First-principles data

1. cubic strontium titanium oxide (space group #221), under uniaxial strain of -1% in the [001] direction: vdW-DF energy relative to the unstrained structure 0.987 meV per atom, σ_uniaxial (tensile > 0) -2.641 GPa
2. cubic Ba2PSbS6 (space group #225): MACE-MPA-0 (machine-learned potential) ΔEf -0.9 eV atom⁻¹
3. thortveitite-type indium digermanate (space group #12), under uniaxial strain of +2.4% in the [001] direction: DFT-r2SCAN computed Eg (direct) 2.688 eV [observed: unstrained In2Ge2O7 (C2/m): band gap 4.43 eV]
4. trigonal TiTaNb4N6 (space group #156): DFT-r2SCAN density of states within about 0.4 eV of the Fermi energy 0.266 states/eV per atom
5. monoclinic GeC3O8 (space group #5), biaxial ε∥ = +1.5%, (001) plane: DFT-PBEsol hole conductivity effective mass (directional harmonic mean) 2.029 m₀, energy relative to the unstrained structure 1.586 meV per atom, average in-plane stress (σxx + σyy)/2 (tensile > 0) 2.420 GPa
6. orthorhombic InAuO (space group #67), P = 6 GPa: DFT-r2SCAN maximum first-shell In–neighbour separation r_max 2.273 Å, volume strain εV -11.18 %
7. CuPt-ordered Ga2PAs (space group #160), under uniaxial strain of +1.6% in the [0001] direction: DFT-PBE average volume per atom 22 Å³ per atom
8. rhombohedral Na3AsSe3 (space group #161): SevenNet-l3i5+D3(BJ) (machine-learned potential) C44 10.84 GPa, Poisson's ratio (Hill) 0.321, polycrystalline longitudinal sound velocity 3.192 km s⁻¹, S-wave velocity of the polycrystalline material 1.639 km s⁻¹, Debye temperature ΘD from the average sound velocity 189.8 K
9. orthorhombic Gd3AlS4Se2 (space group #36): PBE+U max. atomic spin moment ms 6.860 μB
10. trigonal Ge3Si2C (space group #156), biaxial ε∥ = +2%, (11-20) plane: DFT-PBEsol computed bandgap energy 0.0 eV
11. hexagonal MgZn2O3 (space group #186), biaxial ε∥ = +3%, (10-10) plane: DFT-PBE unit-cell parameter c 16.20 Å, mass per unit volume 4.428 g/cm3, average nearest-neighbour interatomic distance 2.012 Å, minimum distance from Mg to its nearest neighbors 1.995 Å, maximum first-shell Mg–neighbour separation r_max 2.030 Å, (10-10) out-of-plane strain -2.938 %
12. Ca2WTeO8 (space group I-4): DFT-r2SCAN mass per unit volume 5.483 g/cm3, average nearest-neighbour interatomic distance 1.920 Å, unit-cell parameter a 5.263 Å, unit-cell parameter c 11.36 Å, Ca-site bond length averaged over the 8 nearest neighbours 2.451 Å
13. CuZnS2 (space group Pmc21): PET-OMAD-S (machine-learned potential) average volume per atom 18 Å³ per atom
14. tetragonal Fe2Co3Ni2 (space group #107), under uniaxial strain of +2.4% in the [110] direction: DFT-PBE average volume per atom 11 Å³ per atom
15. orthorhombic SnGe9 (space group #44), biaxial ε∥ = -1%, (100) plane: GFN1-xTB (tight binding) density of states within about 0.2 eV of the Fermi energy 0.040 states/eV per atom
16. tetragonal In3GaSe4 (space group #121), biaxial ε∥ = +0.5%, (001) plane: CHGNet 0.3.0 (machine-learned potential) (remark: without LO-TO splitting) ω_max(Γ) 174 cm^-1
17. Cd4S2SeTe (space group Cm), -2% biaxial strain in the (001) plane: DFT-r2SCAN conduction-band effective mass 0.12 m₀
18. zinc monoxide, two-dimensional crystal: DFT (LDA) electron affinity 3.6 eV
19. orthorhombic W2MoO9 (space group #65), under uniaxial strain of +1.5% in the [001] direction: SevenNet-0 (machine-learned potential) energy relative to the unstrained structure 5.392 meV per atom, σ_uniaxial (tensile > 0) 7.869 GPa
20. rhombohedral ZnZrBr6 (space group #148): PET-OMat-S (machine-learned potential) average volume per atom 30 Å³ per atom
21. orthorhombic VNbS4 (space group #65): DFT-PBE mass per unit volume 3.933 g/cm3, average nearest-neighbour interatomic distance 2.374 Å, unit-cell parameter a 8.302 Å, b-axis lattice constant 8.375 Å, unit-cell parameter c 3.304 Å, S-site bond length averaged over the 3 nearest neighbours 2.404 Å
22. hexagonal tin monocarbide (space group #186), biaxial ε∥ = +1%, (0001) plane: DFT-PBEsol hole conductivity effective mass (directional harmonic mean) 0.213 m₀, energy relative to the unstrained structure 2.918 meV per atom, average in-plane stress (σxx + σyy)/2 (tensile > 0) 3.200 GPa
23. trigonal Sn3SiGe4 (space group #156), biaxial ε∥ = -3.6%, (11-20) plane: PBE0 (remark: doubtful: the step to a band edge, which was taken from another method's bands, may not hold here) computed bandgap energy 0.0 eV
24. PrOs4P12 (space group Im-3): DFT-PBEsol mass per unit volume 8.098 g/cm3, average nearest-neighbour interatomic distance 2.365 Å, unit-cell parameter a 8.053 Å, Pr-site bond length averaged over the 20 nearest neighbours 3.248 Å [observed: a = 8.081 Å (skutterudite)]
25. tetragonal K2Na2OI2 (space group #139): SevenNet-l3i5 (machine-learned potential) ΔEf -1.3 eV atom⁻¹
26. NbN (space group Fm-3m): DFT-PBEsol average volume per atom 10 Å³ per atom [observed: volume 10.57 Å³/atom (diffraction)]
27. SrAl2ZrO6 (space group P4/mmm): DFT-PBEsol Debye temperature ΘD from the average sound velocity 778.8 K
28. TiSnSe4, two-dimensional crystal: revPBE work function 5.5 eV
29. In3Ga2Al3N8 (space group P3m1), -2.4% uniaxial strain along [11-20]: DFT-PBE average volume per atom 13 Å³ per atom
30. rhombohedral Cu3VSeS3 (space group #160), biaxial ε∥ = +2.25%, (0001) plane: DFT-r2SCAN (0001) out-of-plane strain -1.818 %
31. orthorhombic Hf2ZrO6 (space group #71): DFT-r2SCAN (remark: doubtful: it includes the strain energy of another functional's geometry) ΔEf -3.7 eV atom⁻¹
32. monoclinic In4AlPAs4 (space group #8), biaxial ε∥ = -2%, (010) plane: DFT-r2SCAN maximum first-shell As–neighbour separation r_max 2.617 Å, (010) out-of-plane strain 1.427 %